Calculated properties

Formula & Space group & Case & lab value & Method & Remark & Result \\
\hline
Mg$_{3}$Ru(100) slab & I4/mmm & 6.1 Å film & - & DFT-PBEsol & doubtful: the cell's symmetry or starting geometry may have kept it from a lower structure & surface energy per unit area 1.15 J/m^2 \\
TiV5W2 & I4/mmm & - & - & GAM & - & mean density of states in a window of roughly ±0.4 eV centred on E$_{F}$ 1.420 states/eV per atom \\
CsTlCu$_{2}$Cl$_{4}$(010) slab & I222 & 4.0 Å film & - & DFT-HSE06 & - & surface energy per unit area 0.08 J/m^2 \\
ordered MoS$_{0.5}$SeTe$_{0.5}$ & - & P$_\text{Se}$ (site 2 of 2) in a sheet, 1 in 12 & - & DFT (LDA) & doubtful & VBM depth below vacuum 4.88 eV \\
Cu3Al4 & R-3m & (11-20) surface, 7.0 Å film & - & r2SCAN+D3(BJ) & - & work function 4.42 eV \\
ordered Hf$_{0.5}$Zr$_{0.5}$SnSe$_{4}$ & P-1 & - & - & rVV10 & doubtful: it relaxed to a cell whose proportions differ from the given one's by over 8% & K$_{0}$ 34 GPa \\
Co$_{3}$Pd & P6$_{3}$/mmc & - & - & HISS & - & mean density of states in a window of roughly ±0.2 eV centred on E$_{F}$ 0.328 states/eV per atom; spin polarization around the Fermi energy -39.46 % \\
Sc4Rh3Cu & P4/mmm & (110) surface, 6.7 Å film & - & DFT-HSE06 & - & work function 3.87 eV \\
Ti$_{4}$CN$_{3}$ & Cmmm & F$_\text{N}$ (site 1 of 2), 8.33% F & - & mBEEF & - & mean density of states in a window of roughly ±0.4 eV centred on E$_{F}$ 0.369 states/eV per atom \\
ilmenite-type CoMnO$_{3}$ & - & - & - & PBEsol+DMFT & - & maximum PM-phase persistent d-shell moment 2.955 μ_B; instantaneous d-shell moment (maximum over sites) 3.133 μ_B \\
ZrTeHI & R3m & two-dimensional structure, 4 layers & - & r2SCAN+D3(BJ) & - & height difference Δz between the highest and lowest atoms 26.64 Å; mean interlayer d-spacing 7.538 Å \\
Cr4Fe & C2/m & - & - & DFT-HSE06 & doubtful: it includes the strain energy of another functional's geometry & enthalpy of formation 0.95 eV atom⁻¹ \\
LuVO$_{4}$ & Cmcm & Ta$_\text{V}$, 1 in 6 & LuVO4 (I41/amd): optical gap 3.76 eV (at an unstated temperature, by optical absorption, on a single crystal) & DFT-HSE06 & - & calculated widest gap in the density of states around E$_{F}$ 4.955 eV; calculated energy of the lowest unoccupied state relative to the highest occupied state 4.955 eV \\
KCrS2 & P-3m1 & (11-20) surface, 5.4 Å film & - & DFT-PBEsol & - & largest on-site spin moment 2.745 μ_B \\
SrMg$_{2}$In$_{9}$ & P4/mmm & Sr$_\text{In}^{0}$ (site 3 of 4), 24-atom cell & - & DFT-r2SCAN & - & average outward displacement of the defect's nearest neighbors 0.036 Å; largest displacement of a host atom 0.593 Å \\
Mg8Au3Sn2 & Cmmm & - & - & DFT-HSE06 & doubtful: it includes the strain energy of another functional's geometry & enthalpy of formation -0.35 eV atom⁻¹ \\
L12 NbRu3 & Pm-3m & Zn substituting for Nb, 1 in 8 & - & DFT (LDA) & - & mean density of states in a window of roughly ±0.4 eV centred on E$_{F}$ 1.136 states/eV per atom \\
ordered AlP$_{0.5}$Sb$_{0.5}$ & R3m & Al$_\text{Sb}^{0}$ (site 1 of 2), 72-atom cell & - & DFT-HSE06 & doubtful & total magnetic moment per cell 2 μ_B \\
ordered InP$_{0.5}$Sb$_{0.5}$ & P3m1 & Va$_\text{P}^{0}$ (site 1 of 3), 36-atom cell & - & PBEsol+D3(BJ) & - & calculated energy of the lowest unoccupied state relative to the highest occupied state 0.000 eV \\
Li$_{4}$NpO$_{5}$ & I4/m & - & - & HISS & - & calculated bandgap 5.02 eV \\
H$_{2}$NiC$_{2}$N$_{4}$ & Pnnm & Bi$_\text{Ni}$, 1 in 4 & - & DD-RSH-CAM & - & calculated energy of the lowest unoccupied state relative to the highest occupied state 2.491 eV; total magnetic moment per cell 5 μ_B; largest on-site spin moment 1.832 μ_B \\
A15 Ti$_{3}$Ir & Pm-3n & Re$_\text{Ir}$, 1 in 8 & - & r2SCAN+D3(BJ)+SOC & - & mean density of states in a window of roughly ±0.4 eV centred on E$_{F}$ 1.220 states/eV per atom \\
Mg$_{4}$La$_{5}$Al & P4/mmm & Al$_\text{Mg}^{0}$ (14-fold site), 40-atom cell, from the pure elements & - & r2SCAN+D3(BJ)-ATM+SOC & doubtful: it includes the strain energy of another functional's geometry & formation enthalpy -0.51 eV \\
palmierite-type Ba$_{3}$V$_{2}$O$_{8}$ & - & Ca$_\text{Ba}$ (6-fold site), 8.33% Ca & undoped Ba3V2O8 (R-3m): optical gap 3.57 eV (powder, diffuse reflectance edge) & r2SCAN+SOC & - & calculated widest gap in the density of states around E$_{F}$ 4.092 eV; calculated energy of the lowest unoccupied state relative to the highest occupied state 4.092 eV \\